Calculated properties

Cd₄SSe₂Te [Amm2] by TASK → theoretical bandgap energy 1.51 eV
PdSiSe₃ [C2/m], under uniaxial strain of +1% in the [100] direction by HSE06 → theoretical bandgap energy 1.87 eV
FeRh3 [P63/mmc] by HSE06 (remark: not the ground state) → theoretical bandgap energy 0.00 eV
A15 Ta₃Sn, under 6 GPa by HSE06 → theoretical bandgap energy 0.00 eV; vs observed: Ta3Sn (A15, Pm-3n) at ambient pressure: band gap = 0 eV (a metal, no gap)
CaNi2As2 [P4/nmm], -4.5% biaxial strain in the (001) plane, other dimensions held by r2SCAN → theoretical bandgap energy 0.00 eV; vs observed: unstrained CaNi2As2 (I4/mmm): band gap = 0 eV (a metal, no gap)
CuHg₂GaSe₄ [Ama2] by PBEsol → theoretical bandgap energy 0.00 eV
RbKHfCl₆ [I4̄] by LAK → theoretical bandgap energy 4.78 eV
C3H20Cl2N2O5Pt [P-1], at 0.5 GPa by r²SCAN+rVV10 → theoretical bandgap energy 2.33 eV
MnGa₄ [Im3̄m], (110)-plane biaxial strain: +1% by r2SCAN (remark: not the ground state) → theoretical bandgap energy 0.00 eV; vs observed: unstrained MnGa4 (Im-3m): band gap = 0 eV (a metal, no gap)
Mg8Pt4Pd2ZnAu [P2/m] by HSE12s → theoretical bandgap energy 0.00 eV
Pt₇Ni₅ [Pmm2], +2% (010) biaxial strain, out-of-plane dimension fixed by HSE06 → theoretical bandgap energy 0.00 eV
rhombohedral S [R3̄], under 2 GPa by rev-vdW-DF2 → theoretical bandgap energy 1.59 eV; vs observed: S (Fddd) at ambient pressure: band gap = 2.5 eV
Zr₅Si₄ [R3̄m], (0001)-plane biaxial strain: +2.25% by SG4 → theoretical bandgap energy 0.00 eV
RuNi₃Ag₃Al [R3m] by optPBE-vdW → theoretical bandgap energy 0.00 eV
FeNi₅ [P4/mmm], (001)-plane biaxial strain: +2% by HSEsol → theoretical bandgap energy 0.00 eV
HfFe2In [P4/mmm], on the lattice of TiFe2In by HSE06 → theoretical bandgap energy 0.00 eV